Computed values

Compound; Symmetry; System; Theory; Remark; Result; expt.
LiMgPdSn-type VMnCoAl; -; -; SevenNet-0 (machine-learned potential); -; "shear modulus (Hill average) 25.52 GPa; Young's modulus (Hill average) 72.91 GPa; elastic constant C11 226.3 GPa; elastic constant C12 142.8 GPa; elastic constant C44 18.15 GPa; Poisson's ratio (Hill average) 0.429"; -
trigonal In3Ga2AlN6; P3m1, No. 156; -; HSE06@PBE; -; calculated smallest direct gap 1.148 eV; -
cubic Eu12Fe6Au; Im-3, No. 204; -; PBE+U; -; lattice constant a 10.51 Å; -
orthorhombic TiCoCuAl; Pmm2, No. 25; -; DFT-r2SCAN; -; "lattice constant a 2.655 Å; lattice constant b 3.860 Å; lattice constant c 5.060 Å; density 6.320 g/cm³; mean distance to the nearest neighbour 2.406 Å"; -
rock-salt LaAs; Fm-3m; -; DFT-PBEsol; -; volume 28.5 Å³/atom; volume = 28.72 Å³/atom (diffraction)
monoclinic ZrSnS2Se2; Pm, No. 6; -; rev-vdW-DF2; -; density of states within about 0.2 eV of the Fermi level 0.175 states/eV per atom; -
orthorhombic Ta3Al5; Pmmm, No. 47; +5.4% shear, axes [010] and [100]; PET-OMAD-S (machine-learned potential); -; "energy relative to the unstrained cell 16.61 meV/atom; shear stress 6.219 GPa"; -
rhombohedral RuNiGe4; R-3m, No. 166; -; LAK; -; density of states within about 0.2 eV of the Fermi level 0.391 states/eV per atom; -
rock salt CaSe; Fm-3m, No. 225; -1.2% [111] uniaxial strain; DFT-PBEsol; -; volume 25.2 Å³/atom; -
monoclinic Ta5NbN6; Cm, No. 8; at 10 GPa; DFT-r2SCAN; -; "longest distance from Nb to its first shell of neighbours 2.158 Å; change in volume -2.897 %"; -
alpha-Ga2O3; -; +2% uniaxial deformation along [0001], cell otherwise fixed; GFN1-xTB (tight binding); -; "energy relative to the unstrained cell 2.720 meV/atom; uniaxial stress, positive in tension 4.103 GPa"; -
rhombohedral PtCoOSe; R3m, No. 160; (10-10) in-plane biaxial strain of -3.6%, no out-of-plane cell relaxation; DFT-PBE; -; "mean distance to the nearest neighbour 2.021 Å; shortest distance from O to its first shell of neighbours 1.948 Å; longest distance from O to its first shell of neighbours 2.006 Å"; -
tetragonal perovskite SrZrO3; -; +1.6% [001] uniaxial strain; DFT-PBE; -; "energy relative to the unstrained cell 2.920 meV/atom; uniaxial stress, positive in tension 4.193 GPa"; -
orthorhombic Li2TeO4; Cmcm, No. 63; -; revPBE; doubtful: it includes the strain energy of another functional's geometry; formation energy -1.29 eV/atom; -
CuAu-ordered AgInSe2; P-4m2; -; optB88-vdW; without LO-TO splitting; highest zone-center phonon 196 cm-1; AgInSe2 (I-42d): highest zone-centre phonon = 219 cm⁻¹ (single crystal, polarised far-infrared reflectivity at room temperature)
hexagonal Hf4AlN3; P63/mmc, No. 194; -; DFT-PBEsol; -; volume 13.3 Å³/atom; -